First-principles data

formula  space group  method  V/N [Å³ per atom]  expt.
marcasite FeTe₂  -  OFR2  20.7  volume = 21.44 Å³/atom (diffraction)
rutile-type ZnF₂  -  optB86b-vdW  11.8  volume = 11.56 Å³/atom (diffraction)
RuO₂  P4₂/mnm, no. 136  SCAN  10.5  volume = 10.45 Å³/atom (diffraction)
SrHI3O9  P21/c  r2SCAN+D4  14.7  -
eitelite Na₂Mg(CO₃)₂  -  BEEF-vdW  11.0  volume = 10.52 Å³/atom (diffraction)
diamond (C)  -  HSE06+D3  5.5  volume = 5.67 Å³/atom (303 K, diffraction)
AgBiP2Se6  R-3  r2SCAN  27.1  volume = 25.30 Å³/atom (293 K, diffraction)
C15 HfV2  Fd-3m  vdW-DF-cx  15.7  volume = 16.87 Å³/atom (diffraction)
Rb₂Cu₂TiS₄  P4₂/mcm, no. 132  rVV10  23.2  volume = 22.95 Å³/atom (153 K, diffraction)
BaMnF4  Cmc21  PBEsol  15.6  volume = 15.93 Å³/atom (255 K, diffraction)
TiOBr  Pmmn  PBEsol  18.2  volume = 18.77 Å³/atom (diffraction)
C15 HfMo₂  -  optB88-vdW  18.0  volume = 17.93 Å³/atom (diffraction)
B2 ScAg  Pm3̄m, no. 221  MS2  19.7  volume = 19.86 Å³/atom (diffraction)
Heusler Ni2TiGa  Fm-3m  r2SCAN  12.4  volume = 12.71 Å³/atom (diffraction)
Ti₃AlC₂ MAX phase  -  HSE06+D3  12.0  -
BaB₆  Pm3̄m, no. 221  r2SCAN0  11.0  volume = 11.11 Å³/atom (diffraction)
Pb₂V₂O₅(SeO₃)₂  P1̄, no. 2  MS2  14.0  volume = 14.04 Å³/atom (293 K, diffraction)
ZnWO4  P2/c  PET-OMATPES (a learned potential that was trained on r2SCAN), at its own relaxed structure and not DFT's  11.0  volume = 11.07 Å³/atom (293 K, diffraction)
LaCu₂  P6/mmm, no. 191  PET-MAD (a learned potential that was trained on r2SCAN), at its own relaxed structure and not DFT's  20.4  volume = 20.76 Å³/atom (diffraction)
tetragonal Mo₅Si₃  -  MS2  14.1  volume = 14.17 Å³/atom (diffraction)
dhcp La  -  PBE0  39.1  volume = 37.42 Å³/atom (diffraction)
Sc5Ga3  P63/mcm  PET-OMATPES (a learned potential that was trained on r2SCAN), at its own relaxed structure and not DFT's  21.1  -
sphalerite ZnTe  -  PBEsol  27.9  volume = 28.22 Å³/atom (diffraction)
orthorhombic PdSe2  Pbca  LAK  25.2  volume = 21.20 Å³/atom (diffraction)